According to r2SCAN, NiAs-type NiBi (P63/mmc) (-1% uniaxial strain along [0001]) has an a-axis length of 4.138 Å, a unit-cell edge length c of 5.179 Å, a theoretical density of 11.58 g/cm3, a nearest-neighbor distance averaged over all atoms of 2.653 Å, a shortest Ni–neighbor distance in the first coordination shell of 2.590 Å and a distance from nickel to the furthest atom in its first coordination sphere of 2.717 Å. Measurements on unstrained NiBi (NiAs type, P63/mmc) find a = 4.07, c = 5.35 Å. According to PBEsol, ScFeO₃ (scandium iron oxide) (#161) has an a-axis length of 5.053 Å, a unit-cell edge length c of 13.27 Å, a theoretical density of 5.054 g/cm3 and a nearest-neighbor distance averaged over all atoms of 1.936 Å. Experiment gives ScFeO3 (R3c) a = 5.197, c = 13.936 Å (powder). At the PBE+D3(BJ) level, Hf₂SSe₃ (#156) ([112̄0] axis strained uniaxially by +2.4%) shows an a-axis length of 3.695 Å, a unit-cell edge length c of 11.95 Å, a theoretical density of 7.252 g/cm3, a nearest-neighbor distance averaged over all atoms of 2.617 Å, a shortest Se–neighbor distance in the first coordination shell of 2.655 Å and a distance from selenium to the furthest atom in its first coordination sphere of 2.691 Å. According to PBE+U, GdZn2Ge (Pnma) has an a-axis length of 7.801 Å, a b of 7.345 Å and a unit-cell edge length c of 5.539 Å. At the PBEsol level, Sr₃GeS (#156) (+1% biaxial strain parallel to (0001)) shows an a-axis length of 4.899 Å, a unit-cell edge length c of 8.330 Å, a theoretical density of 3.526 g/cm3, a nearest-neighbor distance averaged over all atoms of 3.037 Å, a shortest S–neighbor distance in the first coordination shell of 2.991 Å and a distance from sulfur to the furthest atom in its first coordination sphere of 3.049 Å. At the PBE level, CsScMo2O8 (P-3m1) shows an a-axis length of 5.881 Å, a unit-cell edge length c of 8.398 Å, a theoretical density of 3.286 g/cm3, a nearest-neighbor distance averaged over all atoms of 1.932 Å, a shortest Sc–neighbor distance in the first coordination shell of 2.104 Å and a distance from scandium to the furthest atom in its first coordination sphere of 2.104 Å. According to PBE+D3(BJ), NbHfS4 (P2/m) (at 1 GPa) has an a-axis length of 5.649 Å, a b of 3.426 Å, a unit-cell edge length c of 5.969 Å, a theoretical density of 5.745 g/cm3, a nearest-neighbor distance averaged over all atoms of 2.479 Å and an avg. NN distance at the Hf site (6 neighbors) of 2.515 Å. According to PBE, BaPt₂Ni₂As₆ (barium platinum nickel arsenide) (#15) has an a-axis length of 8.721 Å, a b of 8.249 Å, a unit-cell edge length c of 11.83 Å and a cell angle beta (conventional cell) of 90.90 deg. According to PBE, HoCo₉Si₂ (holmium cobalt silicide) (#141) has an a-axis length of 9.632 Å and a unit-cell edge length c of 6.260 Å. At the rVV10 level, Pt₂Si₃C₃Sn₂ (#156) shows an a-axis length of 3.263 Å, a unit-cell edge length c of 16.81 Å, a theoretical density of 8.015 g/cm3, a nearest-neighbor distance averaged over all atoms of 2.101 Å, a shortest Sn–neighbor distance in the first coordination shell of 2.154 Å and a distance from tin to the furthest atom in its first coordination sphere of 2.265 Å. At the PBE+D3(BJ) level, WMo₃S₈ (tungsten molybdenum sulfide) (#25) (P = 3 GPa) shows an a-axis length of 3.124 Å, a b of 11.72 Å, a unit-cell edge length c of 5.412 Å, a theoretical density of 6.103 g/cm3, a nearest-neighbor distance averaged over all atoms of 2.391 Å and a shortest S–neighbor distance in the first coordination shell of 2.389 Å. At the PBE+D3(BJ) level, 1T-platinum diselenide (#164) shows an a-axis length of 3.772 Å, a unit-cell edge length c of 4.817 Å, a theoretical density of 9.877 g/cm3, a nearest-neighbor distance averaged over all atoms of 2.526 Å, a shortest Se–neighbor distance in the first coordination shell of 2.526 Å and a distance from selenium to the furthest atom in its first coordination sphere of 2.526 Å. As measured, it has a = 3.728, c = 5.081 Å (Cd(OH)2 type, 293 K, X-ray powder diffraction) and a density of 9.53 g/cm³.